| Crystal | Symmetry | expt. | Functional | Remark | Result |
|---|---|---|---|---|---|
| Bi12SiO20 | I23 | a = 10.104 Å (sillenite, single crystal) | PBE | - | unit-cell parameter a 10.280 Å |
| NaV2O4 | C2/c | - | r²SCAN | - | unit-cell parameter a 11.713 Å; cell parameter along the b axis 5.759 Å; cell parameter along the c axis 5.067 Å; β angle 107.37 degrees |
| tetragonal UB$_4$ | P4/mbm | a = 7.075, c = 3.979 Å (UB4 type, X-ray diffraction) | r²SCAN+rVV10 | - | unit-cell parameter a 7.081 Å; cell parameter along the c axis 4.002 Å |
| PbFCl-type SrClF | - | a = 4.126, c = 6.958 Å | revPBE | - | unit-cell parameter a 4.228 Å; cell parameter along the c axis 7.178 Å |
| orthorhombic BaMnF$_4$ | Cmc2$_1$ | a = 4.219, b = 15.098, c = 6.001 Å (245 K, diffraction, on the paper's own axes) | PBE0 | - | unit-cell parameter a 4.227 Å; cell parameter along the b axis 15.295 Å; cell parameter along the c axis 6.006 Å |
| rhombohedral NaLuS$_2$ | R$\bar{3}$m | a = 3.891 Å (X-ray diffraction) | PBE | - | unit-cell parameter a 3.909 Å; cell parameter along the c axis 20.066 Å |
| orthorhombic ZnSeO$_3$ | Pbca | a = 6.225, b = 11.976, c = 7.188 Å (diffraction, on the paper's own axes) | optB88-vdW | - | unit-cell parameter a 6.258 Å; cell parameter along the b axis 12.112 Å; cell parameter along the c axis 7.163 Å |
| beta-Ga$_2$Se$_3$ | - | a = 6.66 Å (diffraction structure determination, on the paper's own axes) | HSE06 | - | unit-cell parameter a 6.743 Å; cell parameter along the b axis 11.884 Å; cell parameter along the c axis 6.703 Å; β angle 108.60 degrees |
| skutterudite IrSb$_3$ | - | a = 9.253 Å (skutterudite, 298 K) | revPBE | - | unit-cell parameter a 9.435 Å |
| monoclinic Na$_2$CdGe$_2$S$_6$ | Cc | - | RPBE | it relaxed far from the starting structure | unit-cell parameter a 8.162 Å; cell parameter along the b axis 12.940 Å; cell parameter along the c axis 12.220 Å; β angle 100.61 degrees |
| FeB-type TiB | - | a = 6.14, c = 4.57 Å (polycrystal, Debye-Scherrer X-ray powder diffraction, on the paper's own axes) | SCAN | - | unit-cell parameter a 6.095 Å; cell parameter along the b axis 3.042 Å; cell parameter along the c axis 4.548 Å |
| cubic Ni$_2$ZrAl | Fm$\bar{3}$m | a = 6.12 Å | r²SCAN | - | unit-cell parameter a 6.081 Å |
| hexagonal BaTiSi$_3$O$_9$ | P$\bar{6}$c2 | a = 6.61, c = 9.72 Å (benitoite) | vdW-DF-cx | - | unit-cell parameter a 6.647 Å; cell parameter along the c axis 9.828 Å |
| kesterite Cu$_2$ZnSnS$_4$ | - | a = 5.428, c = 10.864 Å (kesterite, powder, stoichiometric, quenched from 750 C, neutron diffraction) | r²SCAN | - | unit-cell parameter a 5.414 Å; cell parameter along the c axis 10.823 Å |
| Heusler Ru$_2$MnSi | Fm$\bar{3}$m | a = 5.887 Å (L21, 298 K) | r²SCAN | - | unit-cell parameter a 5.882 Å |
| Heusler Ni$_2$VSn | Fm$\bar{3}$m | a = 6.035 Å (diffraction) | vdW-DF-cx | - | unit-cell parameter a 5.981 Å |
| tetragonal BaMn$_2$As$_2$ | I4/mmm | a = 4.169, c = 13.473 Å (tetragonal ThCr2Si2-type, single crystal, 293 K, single-crystal x-ray diffraction) | RPBE | - | unit-cell parameter a 4.172 Å; cell parameter along the c axis 13.545 Å |
| orthorhombic Th$_2$Se$_5$ | Pbcn | a = 7.922, b = 10.716, c = 7.938 Å (diffraction, on the paper's own axes) | HSE06 | - | unit-cell parameter a 7.990 Å; cell parameter along the b axis 10.673 Å; cell parameter along the c axis 8.008 Å |
| rocksalt PbS | - | a = 5.936 Å (galena) | BLYP | - | unit-cell parameter a 6.137 Å |
| half-Heusler HfPdSn | F-43m | a = 6.299 Å (diffraction) | HSEsol | - | unit-cell parameter a 6.266 Å |
| monoclinic La$_2$Ti$_2$O$_7$ | - | a = 7.81, b = 5.55, c = 13.02 Å (X-ray diffraction, on the paper's own axes) | rev-vdW-DF2 | - | unit-cell parameter a 7.786 Å; cell parameter along the b axis 5.553 Å; cell parameter along the c axis 13.066 Å; β angle 98.61 degrees |
| AgPd(IO3)3 | P-1 | - | revTPSS | it relaxed far from the starting structure | unit-cell parameter a 7.183 Å; cell parameter along the b axis 8.989 Å; cell parameter along the c axis 7.853 Å; lattice angle α 65.98 degrees; β angle 86.04 degrees; lattice angle γ 92.05 degrees |
| AlTi4N3 | P63/mmc | a = 2.99, c = 23.37 Å | LAK | - | unit-cell parameter a 2.999 Å; cell parameter along the c axis 23.572 Å |
| β-MnB | - | a = 5.539, b = 2.962, c = 4.127 Å (single crystal, 295 K, single-crystal X-ray diffraction, on the paper's own axes) | HSEsol | - | unit-cell parameter a 5.764 Å; cell parameter along the b axis 2.926 Å; cell parameter along the c axis 4.229 Å |